DFT-PBEsol gives Ru (ruthenium) an elastic Debye temperature of 575.2 K. Experiment gives it a Debye temperature of 580 K (A3). DFT-PBEsol predicts that marcasite-type copper diselenide has an elastic Debye temperature of 265.1 K. When CuSe2 (Pa-3) is measured, the Debye temperature is 250 K (calorimetric, low-temperature specific heat). DFT-PBEsol gives tetragonal ZrVC2 (space group P4/mmm) an elastic Debye temperature of 794.0 K. DFT-PBEsol gives hcp scandium an elastic Debye temperature of 379.4 K. In the lab, Sc (P63/mmc) shows a Debye temperature of 360 K (compiled low-temperature limit).